Calculated properties

Q: What does LDA give for InGaAsSb (P3m1) (+1.6% biaxial strain in the (10-10) plane)?
A: The cell volume per atom is 28.1 Å³/atom.

Q: What does PBEsol give for monoclinic InGaAl2P4 (Pm) (ε_[010] = -1.5%, uniaxial)?
A: The cell volume per atom is 21.3 Å³/atom.

Experiment gives TiO2 (P42/mnm) a volume of 10.41 Å³/atom (diffraction).
Task: estimate the MACE-MPA-0 (machine-learned potential) result for TiO2 (P3121).
Answer: cell volume per atom 19.7 Å³/atom

Experimentally, Ti (Im-3m) has a volume of 17.68 Å³/atom (298 K, diffraction).
Q: What does optB86b-vdW give for bcc Ti?
A: The cell volume per atom is 16.7 Å³/atom.

Task: estimate the SevenNet-0 (machine-learned potential) result for tetragonal TaNbSe5 (I4mm).
Answer: cell volume per atom 40.7 Å³/atom

Q: What does PBE give for cubic Li4MnF7 (F-43m)?
A: The cell volume per atom is 12.3 Å³/atom.

Task: estimate the PET-MAD-S 1.6 (machine-learned potential) result for orthorhombic HfNbW2Mo2 (Imm2).
Answer: cell volume per atom 17.6 Å³/atom

Q: What does PBEsol give for monoclinic CdCu3O4 (Pm)?
A: The cell volume per atom is 11.9 Å³/atom.

Experiment gives TaSiAs (P4/nmm) a volume of 16.03 Å³/atom (diffraction).
Q: What does r2SCAN give for tetragonal TaSiAs (P4/nmm)?
A: The cell volume per atom is 16.1 Å³/atom.

Task: estimate the PET-OMat-S (machine-learned potential) result for Be3MnAu3Hg (R3) (+3% biaxial strain in the (0001) plane).
Answer: cell volume per atom 15.1 Å³/atom

Q: What does r2SCAN+SOC give for rhombohedral ordered ZnSe0.5Te0.5 (R3m)?
A: The cell volume per atom is 25.6 Å³/atom.

Task: estimate the PET-MAD-S 1.6 (machine-learned potential) result for cubic ZrZn3 (Pm-3m).
Answer: cell volume per atom 16.4 Å³/atom

Task: estimate the PET-OMat-S (machine-learned potential) result for rhombohedral In2Al5As5Sb2 (R3m) (+2% equibiaxial strain in (0001)).
Answer: cell volume per atom 27.8 Å³/atom

Task: estimate the PBE+U result for orthorhombic YLu3V4O16 (C222).
Answer: cell volume per atom 13.2 Å³/atom

Q: What does EAM (force field) give for orthorhombic FePtPd2Ni4 (Pmm2) (+0.5% equibiaxial strain in (010))?
A: The cell volume per atom is 12.4 Å³/atom.

Q: What does PBE give for monoclinic Pt3Co2Al5 (C2/m)?
A: The cell volume per atom is 13.6 Å³/atom.

In experiments on WO3 (P21/c), the volume is 13.22 Å³/atom (diffraction).
Task: estimate the PBEsol result for cubic WO3 (Pm-3m).
Answer: cell volume per atom 13.7 Å³/atom

Q: What does vdW-DF-cx give for tetragonal Li2TlSe2 (I4/mmm)?
A: The cell volume per atom is 22.5 Å³/atom.

Task: estimate the MACE-MPA-0 (machine-learned potential) result for rhombohedral Ta6NbC7 (R-3m).
Answer: cell volume per atom 11.2 Å³/atom

When unstrained Bi2Pd (I4/mmm) is measured, the volume is 24.46 Å³/atom (diffraction).
Task: estimate the LDA result for tetragonal Bi2Pd (I4/mmm) (ε_[110] = -2.4%, uniaxial).
Answer: cell volume per atom 23.8 Å³/atom

Q: What does PET-OMat-S (machine-learned potential) give for MgSiN2 (Ima2)?
A: The cell volume per atom is 12.0 Å³/atom.

Q: What does PET-MAD-S 1.6+D3(BJ) (machine-learned potential) give for trigonal ordered AgCl0.25I0.75 (P3m1) (ε_[11-20] = +2%, uniaxial)?
A: The cell volume per atom is 30.2 Å³/atom.

Task: estimate the MACE-MPA-0 (machine-learned potential) result for hexagonal K2CuNbO4 (P-6m2).
Answer: cell volume per atom 16.3 Å³/atom

Q: What does PET-OMAD-S (machine-learned potential) give for trigonal InAl2Sb3 (P3m1)?
A: The cell volume per atom is 30.8 Å³/atom.